NbAl12 [Im-3], (001) surface, 7.6 Å film / DFT-LDA / DOS near E$_F$ (about ±0.2 eV): 0.395 states/eV per atom
In2AlAs3 [I-4m2], (100) surface, 4.3 Å film / HSE06@PBE / computed minimum direct energy gap: 2.194 eV
Mg3SSeTe [P3m1], Cd incorporated on the Mg sublattice (next to 1 S and 3 Se), substitution level 1/12 / MACE-MPA-0 (machine-learned potential) / substitutional energy: 1.37 eV
(110) MgO surface, 14.9 Å thick layer / r²SCAN / VBM depth below vacuum: 4.83 eV; vs measured: MgO (Fm-3m): ionisation energy 9.1 eV (UPS)
rock salt RbI [No. 225], substitutional bromine on the iodine site (BrI), 1-in-16 replacement / GGA-PBE / computed largest gap near E$_F$: 3.775 eV / computed occupied-unoccupied gap: 3.775 eV; vs measured: undoped RbI (rocksalt, Fm-3m): band gap 6.1 eV
HfRe2 [P63/mmc], neutral Re vacancy (site 1 of 2), 36-atom cell / GGA-PBEsol / DOS near E$_F$ (about ±0.4 eV): 0.849 states/eV per atom
(11$\bar{2}$0) AuInSeTe surface [No. 160], 6.8 Å thick layer / GGA-PBE / electron affinity: 4.59 eV
ordered GaAs$_{0.75}$Sb$_{0.25}$ [No. 25] / DFT-LDA / computed electronic band gap: 0.00 eV; vs measured: GaAs0.75Sb0.25 (alloy, F-43m): band gap 1.08 eV (film, 300 K, photoemission)
Hf2ZrTiS8 [P2/m] / vdW-DF-C09 (remark: doubtful: it includes the strain energy of another functional's geometry) / formation energy from the elements: -1.78 eV per atom
Mo$_3$S$_4$Se$_2$ [No. 8] / PBE+D3(BJ) / lattice parameter a: 16.58 Å / cell length b: 3.195 Å / cell length c: 6.415 Å / ρ: 5.831 g/cm^3 / average nearest-neighbour interatomic distance: 2.425 Å / conventional unit-cell parameter β: 105.8 deg
Lu2AlGaO6 [R3] / MACE-MPA-0 (machine-learned potential) / V/N: 11.5 Å³ per atom
(001) rock salt ZrC surface [No. 225], 9.4 Å thick layer / RPBE (remark: doubtful: it includes the strain energy of another functional's geometry) / E$_{surf}$: 1.42 J m⁻²; vs measured: ZrC (Fm-3m): mean surface energy 0.9 J/m²
hexagonal FeGe / GGA-PBE / magnetic moment: 0.66 μB/atom; vs measured: FeGe (cubic B20, P213): saturation moment per atom 0.5 μB
Ni$_3$AgCu$_2$Sn$_2$ [No. 65] / GGA-PBE / DOS near E$_F$ (about ±0.4 eV): 0.514 states/eV per atom
TiS$_2$ [No. 164], two-dimensional structure, layer count 2 / PBE+D3(BJ) (remark: doubtful) / DOS near E$_F$ (about ±0.2 eV): 0.141 states/eV per atom
cubic Laves phase EuPd$_2$, substitutional nickel on the palladium site (NiPd), with 25% nickel / GGA-PBEsol / net spin magnetic moment per cell: 13.82 μ_B / largest single-site spin moment (m$_{max}$): 6.542 μ_B